Computed values

- hexagonal CsNiF3 (P63/mmc): r2SCAN+rVV10 volume 16.9 Å³/atom [lab value: volume 17.60 Å³/atom (diffraction)]
- orthorhombic KWF6 (Imm2): r2SCAN+U volume 17.2 Å³/atom
- orthorhombic Sr2Rh5B4 (Fmmm): DFT (PBE) volume 14.5 Å³/atom [lab value: volume 14.64 Å³/atom (diffraction)]
- cubic Ti4H3 (I-43d): DFT (PBEsol) volume 10.6 Å³/atom
- orthorhombic BaSrHf2O6 (Pmma): r2SCAN+rVV10 volume 14.0 Å³/atom
- Pb2MgOsO6 (I4/m): r2SCAN meta-GGA volume 12.5 Å³/atom
- tetragonal Ti4SiTe2 (I4/mcm): DFT (PBE) volume 18.7 Å³/atom
- trigonal SrTa2O6 (P-3): DFT (PBE) volume 14.8 Å³/atom [lab value: SrTa2O6 (Pnma): volume 13.12 Å³/atom (diffraction)]